[TM] Y8CN3 (space group R-3m, #166), neutral Y interstitial, 48-atom cell: density of states N(E) averaged over approximately EF ± 0.4 eV = 0.699 states/eV per atom
[r2SCAN+D3(BJ)-ATM] CuIn2S2Se2 (space group C2, #5): density of states N(E) averaged over approximately EF ± 0.4 eV = 0.644 states/eV per atom
[HISS] HfCoSn (space group P-62c): density of states N(E) averaged over approximately EF ± 0.4 eV = 0.253 states/eV per atom
[DFT-r2SCAN] Ru2Co2Cu4Al7Cd (space group I4mm, #107), close pair: density of states N(E) averaged over approximately EF ± 0.4 eV = 0.300 states/eV per atom
[DFT-PBEsol] intermetallic YAu3Ga2 (space group P-1, #2), neutral Ga interstitial, 24-atom cell: density of states N(E) averaged over approximately EF ± 0.4 eV = 0.345 states/eV per atom
[DFT-PBEsol] AlB2-type CrB2 (space group P6/mmm, #191): density of states N(E) averaged over approximately EF ± 0.4 eV = 0.750 states/eV per atom, spin polarization near the Fermi level = 43.52 %, largest atomic spin magnetic moment = 0.576 μ_B [lab value: ordered moment 0.5 μB (hexagonal C32 (AlB2-type), single crystal, for Cr, neutron scattering)]
[DFT-HSE06] Zr5Pb3O (zirconium lead oxide) (space group P6_3/mcm, #193): density of states N(E) averaged over approximately EF ± 0.4 eV = 0.426 states/eV per atom
[BLYP] CaPdRuGe2 (calcium palladium ruthenium germanide) (space group I-4m2, #119), Pt-for-Pd substitution, 1 in 5: density of states N(E) averaged over approximately EF ± 0.4 eV = 0.412 states/eV per atom